[GGA-PBEsol] orthorhombic In4 La1 Pd1 in Cmcm: volume = 23 Å³ per atom
[r²SCAN] rhombohedral Sc2 Se1 Si1 in R-3m, (11-20) face, slab thickness = 5.7 Å: mean distance to the nearest neighbour = 2.671 Å, distance between the film's outermost nuclei = 4.169 Å, shortest distance between two atoms = 2.586 Å
[r²SCAN] monoclinic Cl6 Cu1 Ir1 in C2/m, neutral Ir monovacancy, cell size N_atoms = 32: density of states within about 0.4 eV of the Fermi level = 0.588 states/eV per atom, spin polarisation near the Fermi level = -59.23 %, net spin moment of the cell = 6.965 μB, largest spin moment on one atom = 0.668 μB
[HSE] tetragonal neodymium chromate(V) in I4_1/amd: density of states within about 0.4 eV of the Fermi level = 0.446 states/eV per atom, spin polarisation near the Fermi level = 100 %, largest spin moment on one atom = 2.869 μB; vs experiment: ordered moment 0.66 μB (for Cr, at 2 K, by neutron diffraction, on a powder)
[GGA-PBEsol] hexagonal Nb5Ge3, neutral Ge self-interstitial, cell size N_atoms = 32: density of states within about 0.4 eV of the Fermi level = 0.601 states/eV per atom
[BEEF-vdW] monoclinic C7 Ta4 Zr3 in Cm, Hf substituting for Zr (site 2 of 3), substitution level 1/9: density of states within about 0.4 eV of the Fermi level = 0.276 states/eV per atom
[r²SCAN] rhombohedral In1 S1 Sc2 in R3m, (11-20) face, slab thickness = 7.0 Å: calculated band gap = 0.0 eV
[r2SCAN+SOC] trigonal In1 La1 Rh1 in P31m, neutral Rh antisite on the In site, relative to the pure elements, supercell of 27 atoms: formation energy = 1.0 eV
[WC] tetragonal Ca3 Mg4 in I4/mmm, (1 0 1) face, slab thickness = 3.7 Å (remark: doubtful: it includes the strain energy of another functional's geometry): surface energy = 0.8 J/m²
[DFT-LDA] cubic Co2 Mg1 Nb1 in Fm-3m: density of states within about 0.2 eV of the Fermi level = 0.893 states/eV per atom, mean Fermi velocity = 2.442 10⁵ m/s, spin polarisation near the Fermi level = 26.12 %, largest spin moment on one atom = 0.397 μB
[r²SCAN] weberite (Na2MgAlF7), neutral F monovacancy (next to 1 Al), cell size N_atoms = 44: largest shift of a host atom = 0.237 Å
[HISS] CsKC2 in Pnma, (010) surface, 11.7 Å film: calculated band gap = 3.9 eV
[GGA-PBEsol] monoclinic ordered In0.2Al0.8As0.6Sb0.4 in Cm, (0 1 0) face, slab thickness = 8.4 Å: electron affinity = 4.2 eV
[HSE] monoclinic Cd3 Hg3 Mg1 Te7 in Cm, neutral Te antisite on the Hg site (site 3 of 3), cell size N_atoms = 42: calculated widest gap near the Fermi level = 1.043 eV, calculated gap between filled and empty levels = 1.043 eV
[TM] tetragonal Ga4 Ir3 Pt1 Sr2 in P-4m2, neutral Pt self-interstitial, cell size N_atoms = 30: density of states within about 0.4 eV of the Fermi level = 0.379 states/eV per atom
[r²SCAN] Cd3HgSe3Te in P3m1: calculated gap between filled and empty levels = 0.094 eV